Simulation summary

* cadmium orthostannate (Cd₂SnO₄) (Pbam), (010) surface plane, slab thickness = 14.9 Å: PBE+D3(BJ) EA 5.27 eV
* Mg3SSe2 (Imm2): hybrid DFT (HSE06) calculated widest band gap in the vicinity of the Fermi level 3.816 eV, calculated E_LUMO − E_HOMO 3.816 eV
* yttrium monoaluminate (YAlO₃) (R32), Zn-on-Al substitution, site fraction 1/8: DFT-PBEsol net μ_spin per cell 1 μB, maximum site-projected spin moment 0.082 μB
* Ru₃Ir (Imm2): PET-OMAD-S (machine-learned potential) formation energy -0.03 eV/atom
* SrNiO₂ (Cmcm), (001) surface plane, slab thickness = 5.6 Å: DFT-PBEsol average nearest-neighbor distance 2.006 Å, slab thickness d between the centres of the outermost atoms 3.799 Å, smallest interatomic separation 1.800 Å
* CaSnF₂I₂ (P4mm): GLLB-SC calculated band gap 3.61 eV
* CoNiSi₄ (P4/mmm), neutral Co-on-Ni antisite defect, 24-atom supercell, referenced to the pure elements: DFT-PBEsol defect formation enthalpy ΔHf -0.27 eV
* PbCdS₂ (R3̄m), (101̄0) surface plane, slab thickness = 5.8 Å: PBE0@PBE calculated Eg (direct) 2.590 eV
* AlGa2Nb3N8 (Pm): DFT-PBE (remark: doubtful: it includes the strain energy of another functional's geometry) enthalpy of mixing ΔH_mix from the P6̄ end members Ga₃Nb₃N₈ and Al₃Nb₃N₈ 0.412 meV atom⁻¹
* SrNi2As2 (I4/mmm): DFT-PBE lattice parameter a 4.155 Å, c-axis length 10.64 Å, mass density 6.416 g/cm³, average nearest-neighbor distance 2.561 Å, smallest interatomic separation 2.375 Å [experimental value: a = 4.148, c = 10.231 Å (ThCr2Si2-type collapsed tetragonal, single crystal, 300 K, single-crystal XRD)]
* AuCuSn₂ (P3̄m1), (112̄0) surface plane, slab thickness = 8.6 Å: DFT-PBEsol (remark: doubtful: it includes the strain energy of another functional's geometry) surface energy per unit area 0.90 J/m2
* Zr4CN (Cmmm), (100) surface, 7.6 Å film: DFT-PBEsol average nearest-neighbor distance 2.239 Å, slab thickness d between the centres of the outermost atoms 6.527 Å, smallest interatomic separation 2.182 Å
* L12 HfIr₃, Pt-on-Ir substitution, site fraction 1/24: DFT-PBE ΔE_sub -0.42 eV
* Ta2Si (Fm-3m): PW91 electronic DOS in a window of about ±0.4 eV centered on the Fermi energy 0.670 states/eV per atom
* CuInSSe (P3m1), (112̄0) surface plane, slab thickness = 8.0 Å: DFT-PBEsol surface energy per unit area 0.31 J/m2
* BeZn₂S₃ (P3m1), In-on-Zn substitution (site 2 of 2), 5.56% In doping: DFT (r2SCAN) lattice parameter a 3.702 Å, c-axis length 9.177 Å, average distance from the dopant site to its 4 nearest neighbors 2.548 Å, atomic volume change ΔΩ/Ω0 1.682 %
* ordered Ga₀.₅Al₀.₅N (Cm), (010) surface plane, slab thickness = 6.3 Å: DFT-PBE average nearest-neighbor distance 1.852 Å, slab thickness d between the centres of the outermost atoms 4.846 Å, smallest interatomic separation 1.795 Å
* white tin (elemental tin), (110) surface plane, slab thickness = 8.4 Å: DFT-PBEsol work function Φ 4.42 eV [experimental value: Sn (A5, I41/amd): work function = 4.31 eV (photoelectric)]
* β-trisilicon tetranitride, (0001) surface plane, slab thickness = 5.9 Å: DFT-PBE surface energy per unit area 2.57 J/m2 [experimental value: Si3N4 (phase not stated): mean surface energy = 1.8 J/m² (clean powder)]
* GeSb2S2Te2 (R3m), sheet, 2 layers: r2SCAN+rVV10 (remark: doubtful: the k-points may have missed a band edge, or a crossing of bands) EA 3.74 eV
* wurtzite AlN (P63mc): SCAN (remark: doubtful: it includes the strain energy of another functional's geometry) formation energy -1.64 eV/atom [experimental value: formation enthalpy = -76.47 kcal/mol (single crystal, 298.15 K, direct nitridation calorimetry)]
* ordered InSe₀.₅S₀.₅ (P3̄m1), 2D sheet, layer count 3: DFT (LDA) (remark: doubtful) EA 4.80 eV
* β-HGaO₂, Ge-on-Ga substitution, site fraction 1/8: SevenNet-l3i5 (machine-learned potential) ΔE_sub 1.79 eV
* Al₃As₂Sb (I4̄m2): hybrid DFT (HSE06) calculated Eg (direct) 1.860 eV